Calculated properties

formula; symmetry; system; experiment; method; remark; calculated VBM–CBM gap [eV]
HfTa2B6; P6/mmm; -; -; rev-vdW-DF2; -; 0.0
Li2CuPS4; I-4; -; -; DFT (LDA); -; 2.0
HgCN2; P21/c; -1.2% [001] uniaxial strain; -; DFT-HSE06; -; 3.2
HfH2S2; C2/m; -; -; HSEsol; -; 2.0
PtPd3S8; P-3m1; -; -; HSE06+D3(BJ); -; 0.0
BaSbO3; R-3; -; BaSbO3 (breathing-distorted cubic perovskite, Fm-3m): smallest direct gap = 2.54 eV (powder, 300 K, diffuse reflectance spectroscopy); DFT-HSE06; doubtful: two programs disagree under PBEsol; 1.7
HfO2; Pca21; -4.5% [001] uniaxial strain; unstrained HfO2 (amorphous): band gap = 5.7 eV (electron energy loss spectroscopy); DFT-HSE06; -; 6.1
MoTaAs2; Imm2; -; -; DFT-HSE06; -; 0.0
Tl2RbKO2; Cm; ε_biax = -0.8% in the (010) plane; -; TPSSh; -; 1.9
InZnSc2; Fm-3m; -; -; DFT-HSE06; -; 0.0
SrBa2B2O6; R-3m; -; -; DFT-HSE06; -; 5.2
In2PtLi; Fm-3m; -; -; r²SCAN+rVV10; -; 0.0
SrLaZnNbO6; P1; -; -; RS-DDH; -; 5.3
CdMgSSe; R3m; ε_biax = -2.25% in the (0001) plane; -; DFT-PBEsol; -; 1.2
ZnMgSi; P-62m; -; -; revTPSS; -; 0.0
Pb7S5Se2; R-3m; -; -; rMS-RPBEl; -; 0.6
InCuSn2; P4/mmm; cell parameters taken from Ag2CuIn; -; DFT-HSE06; -; 0.0
Mo2LaSi2N; I4/mmm; -; -; HISS; -; 0.0
Si9C; R3m; -; -; HISS; doubtful; 0.4
MoYRa2O6; Fm-3m; +1.5% equibiaxial strain in (001), other strain components zero; -; DFT-PBEsol; -; 0.0
SnSr4Te5; I4/mmm; +1.5% [001] uniaxial strain; -; evGW0@PBEsol; -; 1.3
HfNb5; C2/m; -; -; WC; -; 0.0
ZrHf2S4Se2; P3m1; -; -; HISS; -; 1.6
AgBO2; C2/c; -; -; DFT-HSE06; -; 3.2